Cu₂La in P6/mmm, no. 191 by DFT (LDA) => theoretical bandgap 0.00 eV
hcp yttrium in P6₃/mmc, no. 194, P = 2 GPa by DFT (LDA) => theoretical bandgap 0.00 eV; vs expt.: Y (α, P63/mmc) at ambient pressure: band gap 0 eV (a metal, no gap)
NbZrN in P3m1, no. 156, in the ZrWN lattice by DFT (LDA) => theoretical bandgap 0.00 eV
B2 cobalt monoaluminide, +2.25% axial strain along [110] at fixed cross-section by DFT (PBEsol) => theoretical bandgap 0.00 eV; vs expt.: unstrained CoAl (Pm-3m): band gap 0 eV (metallic, no gap)
rocksalt sodium fluoride by GW (G₀W₀@PBE) => theoretical bandgap 10.67 eV; vs expt.: band gap 11.6 eV (NaCl structure)
rocksalt lead monoselenide in Fm3̄m, no. 225 by HSE06@PBE => theoretical bandgap 0.56 eV; vs expt.: band gap 0.27 eV (approximate)
zincblende indium monophosphide in F4̄3m, no. 216 by hybrid DFT (HSE06) => theoretical bandgap 1.32 eV; vs expt.: band gap 1.29 eV (298 K)
HfN (hafnium(III) nitride) in P6₃/mmc, no. 194 by DFT (PBE) => theoretical bandgap 0.00 eV; vs expt.: HfN (Fm-3m): band gap 0 eV (a metal, no gap)
halite (common salt), P = 8 GPa by HSE06@PBE => theoretical bandgap 7.44 eV; vs expt.: NaCl (NaCl structure, Fm-3m) at ambient pressure: band gap 8.6 eV
AgAlS₂ (silver aluminum disulfide) in P3m1, no. 156 by GW (G₀W₀@PBE) => theoretical bandgap 2.83 eV; vs expt.: AgAlS2 (chalcopyrite, I-42d): band gap 3.13 eV
gamma-copper monobromide in F4̄3m, no. 216, P = 2 GPa by B3LYP => theoretical bandgap 1.94 eV; vs expt.: CuBr (zincblende, F-43m) at ambient pressure: band gap 2.99 eV
NaHF₂ (sodium hydrogen fluoride) in R3̄m, no. 166, P = 2 GPa by PBE0 => theoretical bandgap 10.14 eV
BeZnS2 in P-4m2 by GW (G₀W₀@PBE) => theoretical bandgap 4.27 eV
alpha-quartz beryllium difluoride in P3₁21, no. 152 by GW (G₀W₀@PBEsol) => theoretical bandgap 13.16 eV
CdZnSe2 in P-4m2, -2% uniaxial strain along [001] by HSE06@PBE => theoretical bandgap 1.77 eV; vs expt.: unstrained CdZnSe2 (alloy, F-43m): band gap 2.1 eV (experimental value quoted from Adachi's 2009 compilation)
beta1-Cu3Al in Fm-3m, at 10 GPa by LDA (VWN) => theoretical bandgap 0.00 eV
rocksalt barium monoselenide in Fm3̄m, no. 225, P = 8 GPa by LDA (VWN) => theoretical bandgap 1.51 eV; vs expt.: BaSe (Fm-3m) at ambient pressure: band gap 3.6 eV
SrPd2P2 in I4/mmm by DFT (LDA) => theoretical bandgap 0.00 eV; vs expt.: band gap 0 eV (ThCr2Si2 type, a metal, no gap)
body-centered cubic elemental rubidium, P = 4 GPa by AM05 => theoretical bandgap 0.00 eV; vs expt.: Rb (Im-3m) at ambient pressure: band gap 0 eV (a metal, no gap)
ceria (cerium(IV) oxide) in Fm3̄m, no. 225, (001) biaxial strain, ε = +1.5% by hybrid DFT (HSE06) => theoretical bandgap 3.35 eV; vs expt.: unstrained CeO2 (Fm-3m): band gap 3.2 eV (bulk)
rocksalt calcium monosulfide, P = 1 GPa by GW (G₀W₀@PBE) => theoretical bandgap 4.05 eV; vs expt.: CaS (Fm-3m) at ambient pressure: band gap 4.4 eV
marcasite-type iron diselenide, P = 4 GPa by DFT (PBE) => theoretical bandgap 0.45 eV; vs expt.: FeSe2 (orthorhombic, Pnnm) at ambient pressure: band gap 1.0 eV
rocksalt strontium monoxide, (001) biaxial strain, ε = +1.5% by DFT (LDA) => theoretical bandgap 2.97 eV; vs expt.: unstrained SrO (rocksalt, Fm-3m): band gap 6.1 eV (powder, O K-edge XES and XAS)
Al₂SeS in R3m, no. 160 by HSE06@PBE => theoretical bandgap 1.99 eV
AlGaAs₂ in R3̄m, no. 166 by PBE+D3(BJ) => theoretical bandgap 0.00 eV
hexagonal close-packed lutecium, under uniaxial strain of +1% in the [0001] direction by DFT (r2SCAN) => theoretical bandgap 0.00 eV; vs expt.: unstrained Lu (P63/mmc): band gap 0 eV (a metal, no gap)
rocksalt magnesium monosulfide by r²SCANh => theoretical bandgap 4.07 eV
CaC2 in I4/mmm, at 15 GPa by SCAN => theoretical bandgap 0.89 eV
half-Heusler hafnium nickel stannide in F4̄3m, no. 216 by DFT (LDA) => theoretical bandgap 0.41 eV; vs expt.: band gap 0.49 eV (roughly, above 200 K, from the activation of conduction, on a single crystal)
BiNiSc in F4̄3m, no. 216, in the YNiBi lattice by hybrid DFT (HSE06) => theoretical bandgap 0.25 eV
MgCd2Te3 in I-4m2 by HSE06@PBE => theoretical bandgap 1.97 eV
Ti2InN in P63/mmc by DFT (PBEsol) => theoretical bandgap 0.00 eV; vs expt.: band gap 0 eV (Cr2AlC type, a metal, no gap)